DFT results

hybrid DFT (HSE06) predicts that titanium dioxide (Pca21, No. 29) (P = 6 GPa) has a calculated band gap of 4.28 eV. Experimentally, TiO2 (phase not stated) at ambient pressure has a band gap of 3.2 eV (pure).
DFT-PBE predicts that Ba2GeMoO6 (P4/mmm, No. 123) has an energy of formation of -2.22 eV per atom.
DFT-PBE predicts that In5AlP6 (Pm, No. 6) ((001)-plane biaxial strain: -0.5%) has a longest distance from In to its first shell of neighbours of 2.609 Å and a strain normal to the (001) plane of 0.276 %.
PET-OMAD-S (machine-learned potential) predicts that TiZr2TaSi4 (Pmm2, No. 25) has a lowest optical phonon at the zone centre (negative if imaginary) of -68.63 cm⁻¹.
HSE06@PBE gives In6WO12 (R-3, No. 148) ((0001)-plane biaxial strain: +1.5%) a calculated smallest direct gap of 3.667 eV.
MS2 gives SnSiO4 (I-4, No. 82) a mean electron mass of 0.59 electron masses.
DFT-PBE predicts that Mg2InSbO2 (I4/mmm, No. 139) (P = 4 GPa) has a density of states within about 0.2 eV of the Fermi level of 0.194 states/eV per atom.
DFT-PBE predicts that L10 NiFe (P4/mmm) has a lattice constant a of 2.515 Å, a lattice constant c of 3.575 Å, a density of 8.409 g/cm³ and a mean distance to the nearest neighbour of 2.515 Å. As measured, it has a = 2.533, c = 3.582 Å (tetrataenite, X-ray diffraction). As measured, NiFe (tetrataenite, P4/mmm) has a density of 8.275 g/cm³ (calculated from cell).
GLLB-SC gives PbZrO2Se (P4mm, No. 99) ((100)-plane biaxial strain: +1%) a calculated band gap of 3.74 eV.
DFT-PBEsol predicts that GaBP2 (P3m1, No. 156) ((0001)-plane biaxial strain: +0.8%) has a hole mass (harmonic mean over directions) of 0.324 m_e, an energy relative to the unstrained cell of 1.540 meV/atom and a mean in-plane stress, positive in tension of 2.009 GPa.
DFT-PBE predicts that PtCoO2 (R-3m, No. 166) has a lattice constant a of 2.853 Å, a lattice constant c of 17.93 Å, a density of 11.28 g/cm³ and a mean distance to the nearest neighbour of 1.939 Å. Experimentally, it has a = 2.82, c = 17.8 Å (delafossite).
DFT-PBE predicts that TiNiAl2 (I4/mmm, No. 139) (remark: without LO-TO splitting) has a top optical phonon of 341 cm⁻¹.